{"compound": "HfNiGe", "space_group": "F-43m", "method": "PET-OMat-S (machine-learned potential)", "remark": "without LO-TO splitting", "highest-frequency Γ mode without LO–TO splitting [1/cm]": 237}
{"compound": "AuBaAs", "space_group": "P-6m2", "method": "LDA", "enthalpy of formation [eV atom⁻¹]": -0.95}
{"compound": "zinc-blende BP", "space_group": "F-43m", "system": "+0.5% uniaxial strain along [111]", "method": "PBE+D3(BJ)", "cell volume per atom [Å³/atom]": 11.5, "lab value": "unstrained BP (F-43m): volume 11.68 Å³/atom (diffraction)"}
{"compound": "InAl2P3", "space_group": "Imm2", "method": "HSE06@PBE", "calculated band-gap energy [eV]": 2.23}
{"compound": "GeSi3", "space_group": "P3m1", "system": "uniaxially strained by -1% along [0001]", "method": "r2SCAN", "directionally averaged hole effective mass (harmonic mean) [m_e]": 0.215, "strain energy [meV per atom]": 1.396, "uniaxial normal stress (compression negative) [GPa]": -2.129}
{"compound": "Y2C", "space_group": "R-3m", "method": "PBEsol", "electronic density of states near the Fermi level (within about 0.2 eV) [states/eV per atom]": 0.932, "mean carrier speed at the Fermi energy [10⁵ m/s]": 2.285, "directionally averaged bare plasma frequency [eV]": 2.591, "in-plane Drude plasma frequency [eV]": 2.913, "intraband plasma frequency ω_p (E ∥ c) [eV]": 1.779, "direction-averaged ρλ [10⁻¹⁶ Ω m²]": 17.45}
{"compound": "Ti2AlC MAX phase", "method": "PBEsol", "lattice constant a [Å]": 3.038, "c-axis length [Å]": 13.64, "theoretical density [g/cc]": 4.105, "average nearest-neighbor distance ⟨d_NN⟩ [Å]": 2.285, "shortest bond length from Al to its first coordination sphere [Å]": 2.872, "maximum distance from Al to its first-shell neighbors [Å]": 3.038, "lab value": "a = 3.04, c = 13.6 Å (MAX phase), density 4 g/cm³ (polycrystal, 298 K)"}
{"compound": "SnSi3", "space_group": "P3m1", "method": "PBE", "calculated band-gap energy [eV]": 0.00}
{"compound": "Al2PAs", "space_group": "P-4m2", "system": "+3% (001) biaxial strain", "method": "PBEsol on HSE06 bands+SOC", "in-plane averaged hole mobility μ_h (strained plane, T = 300 K) [cm² V⁻¹ s⁻¹]": 260.6}
{"compound": "B1 lithium hydride", "method": "PBE", "cell volume per atom [Å³/atom]": 8.0, "lab value": "volume 8.16 Å³/atom (diffraction)"}
{"compound": "Au2SnIn", "space_group": "P3m1", "method": "r2SCAN", "remark": "doubtful", "electronic density of states near the Fermi level (within about 0.2 eV) [states/eV per atom]": 0.362}
{"compound": "epsilon-titanium dihydride", "method": "PBEsol", "lattice constant a [Å]": 3.176, "c-axis length [Å]": 4.139, "theoretical density [g/cc]": 3.967, "average nearest-neighbor distance ⟨d_NN⟩ [Å]": 1.895, "shortest bond length from H to its first coordination sphere [Å]": 1.895, "maximum distance from H to its first-shell neighbors [Å]": 2.246, "lab value": "a = 3.163, c = 4.391 Å, density 3.9 g/cm³ (tetragonal)"}
{"compound": "SrMgO2", "space_group": "P4/mmm", "method": "PBEsol+D3(BJ)", "Voigt–Reuss–Hill shear modulus [GPa]": 80.49, "Hill-averaged Young's modulus [GPa]": 196.7, "Poisson's ratio from the Hill-averaged bulk and shear moduli": 0.222, "v_L (polycrystal) [km/s]": 7.161, "transverse wave speed c_T in a polycrystalline solid [km/s]": 4.282, "Debye temperature from elastic wave velocities [K]": 590.9}
{"compound": "rock salt scandium monoarsenide", "space_group": "Fm-3m", "system": "external pressure of 5 GPa", "method": "PBE", "electronic density of states near the Fermi level (within about 0.2 eV) [states/eV per atom]": 0.135}
{"compound": "antifluorite dipotassium telluride", "method": "PBEsol", "calculated band-gap energy [eV]": 2.15}
{"compound": "CaSr2Bi2", "space_group": "P-3m1", "method": "PBEsol", "enthalpy of formation [eV atom⁻¹]": -0.87}